NaSbSeTe (P3m1) by PET-OMat-S (machine-learned potential) (remark: doubtful: it relaxed to a cell whose proportions differ from the given one's by over 8%; without LO-TO splitting) -> highest zone-center phonon frequency 192 cm⁻¹
TiNbSi2 (Cmmm), -1.2% biaxial strain in the (001) plane by PBEsol (remark: without LO-TO splitting) -> highest zone-center phonon frequency 383 cm⁻¹
Zn2SeTe (P2) by Stillinger-Weber (force field) (remark: doubtful: it relaxed to a cell whose proportions differ from the given one's by over 8%; without LO-TO splitting) -> highest zone-center phonon frequency 293 cm⁻¹
La2SSe2 (P-6m2), +2.4% biaxial strain in the (10-10) plane by PET-MAD-S 1.6+D3(BJ) (machine-learned potential) (remark: without LO-TO splitting) -> highest zone-center phonon frequency 326 cm⁻¹
ScInS3, two-dimensional structure by PBE (remark: without LO-TO splitting) -> highest zone-center phonon frequency 382 cm⁻¹
AgAu3 (Pm-3m), on the lattice of CuAu3 by EAM (force field) (remark: without LO-TO splitting) -> highest zone-center phonon frequency 176 cm⁻¹
KNbSe2 (P63/mmc), -3% biaxial strain in the (0001) plane, other dimensions held by PBE (remark: without LO-TO splitting) -> highest zone-center phonon frequency 313 cm⁻¹
rock-salt AgBr (Fm-3m), -1% biaxial strain in the (111) plane by PET-MAD-S 1.6+D3(BJ) (machine-learned potential) (remark: without LO-TO splitting) -> highest zone-center phonon frequency 91 cm⁻¹ [experiment: unstrained AgBr (Fm-3m): highest zone-centre phonon = 79 cm⁻¹ (290 K, far-infrared reflection)]
ZnO (P42/mnm), -2.25% uniaxial strain along [100] by PET-OMat-S (machine-learned potential) (remark: without LO-TO splitting) -> highest zone-center phonon frequency 553 cm⁻¹ [experiment: unstrained ZnO (P63mc): highest zone-centre phonon = 551.7 cm⁻¹ (single crystal, 10 K, inelastic neutron scattering)]
Mg2CdCaO4 (Cm) by SevenNet-0 (machine-learned potential) (remark: without LO-TO splitting) -> highest zone-center phonon frequency 509 cm⁻¹
AlNO4 (P3221) by SevenNet-l3i5 (machine-learned potential) (remark: without LO-TO splitting) -> highest zone-center phonon frequency 1092 cm⁻¹
Bi2O2Se (I4/mmm), -2.4% uniaxial strain along [001] by PET-OMat-S+D3(BJ) (machine-learned potential) (remark: without LO-TO splitting) -> highest zone-center phonon frequency 434 cm⁻¹
PAsO4 (Cmcm) by PBE (remark: without LO-TO splitting) -> highest zone-center phonon frequency 1084 cm⁻¹
potarite (PdHg) (P4/mmm), +3% biaxial strain in the (001) plane by PBE (remark: without LO-TO splitting) -> highest zone-center phonon frequency 143 cm⁻¹
LaYO3 (P3m1), -1% biaxial strain in the (10-10) plane by SevenNet-l3i5+D3(BJ) (machine-learned potential) (remark: without LO-TO splitting) -> highest zone-center phonon frequency 487 cm⁻¹
InAlPAs (R3m) by PBEsol+D3(BJ) (remark: without LO-TO splitting) -> highest zone-center phonon frequency 430 cm⁻¹
AuAg2Cu2In7 (P2) by PET-OMAD-S (machine-learned potential) (remark: without LO-TO splitting) -> highest zone-center phonon frequency 198 cm⁻¹
rock-salt ScN by optB88-vdW (remark: without LO-TO splitting) -> highest zone-center phonon frequency 283 cm⁻¹ [experiment: ScN (Fm-3m): highest zone-centre phonon = 340.7 cm⁻¹ (film, spectroscopic ellipsometry)]
ZrPtS4, sheet, -1% uniaxial strain in its plane, at right angles to a shortest lattice vector by GFN1-xTB (tight binding) (remark: without LO-TO splitting) -> highest zone-center phonon frequency 315 cm⁻¹
AgInCl2 (R-3m) by PBEsol (remark: without LO-TO splitting) -> highest zone-center phonon frequency 186 cm⁻¹
CdHgSe2 (P-4m2), -1.5% biaxial strain in the (001) plane by Stillinger-Weber (force field) (remark: without LO-TO splitting) -> highest zone-center phonon frequency 247 cm⁻¹
HfN (P63/mmc), -1% biaxial strain in the (0001) plane by PET-MAD-S 1.6 (machine-learned potential) (remark: without LO-TO splitting) -> highest zone-center phonon frequency 637 cm⁻¹
Na2TaNbO6 (P4/mmm) by PBE (remark: without LO-TO splitting) -> highest zone-center phonon frequency 896 cm⁻¹
ScGaSi2O7 (C2) by SevenNet-l3i5 (machine-learned potential) (remark: without LO-TO splitting) -> highest zone-center phonon frequency 1091 cm⁻¹
cubic SrHfO3 (Pm-3m) by LDA (remark: without LO-TO splitting) -> highest zone-center phonon frequency 622 cm⁻¹
ZnSnO2 (P4mm), at 2 GPa by PBE+D3 (remark: without LO-TO splitting) -> highest zone-center phonon frequency 510 cm⁻¹
CsRbGeI6 (F-43m) by PBEsol (remark: without LO-TO splitting) -> highest zone-center phonon frequency 163 cm⁻¹
SnSi7 (Amm2), +2% biaxial strain in the (001) plane, other dimensions held by r2SCAN (remark: without LO-TO splitting) -> highest zone-center phonon frequency 473 cm⁻¹
Li6O2ClBr (P4/mmm), +3.6% uniaxial strain along [001], other dimensions held by MACE-MPA-0 (machine-learned potential) (remark: without LO-TO splitting) -> highest zone-center phonon frequency 498 cm⁻¹
InGa2P3 (Cc) by PET-OMAD-S (machine-learned potential) (remark: without LO-TO splitting) -> highest zone-center phonon frequency 365 cm⁻¹
LaSi2 (P6/mmm) by PBE (remark: without LO-TO splitting) -> highest zone-center phonon frequency 370 cm⁻¹
hexagonal InN by PET-MAD-S 1.6+D3(BJ) (machine-learned potential) (remark: without LO-TO splitting) -> highest zone-center phonon frequency 578 cm⁻¹ [experiment: InN (F-43m): highest zone-centre phonon = 457 cm⁻¹ (film, Raman scattering)]